Calculated properties

1. trigonal Na2PdC2 (P-3m1), ε_biaxial = -1.2%, strain plane (0001) in the ordered-cell basis: DFT (PBEsol) a-axis lattice constant 4.405 Å, c 5.226 Å; vs experiment: unstrained Na2PdC2 (P-3m1): a = 4.464 Å (powder diffraction)
2. rhombohedral ordered AlP0.5As0.5(11-20) slab (R3m), 6.0 Å thin film: DFT (PBE) electron affinity 5.1 eV
3. Sc3Al, (111)-oriented slab, thickness ≈ 10 Å, Zr substituted for the outermost Sc: MS2 work function φ 4.1 eV
4. tetragonal NbN(1 1 0) slab (I4_1md), 7.2 Å thin film: HSE06@PBE E_vac − E_VBM 2.8 eV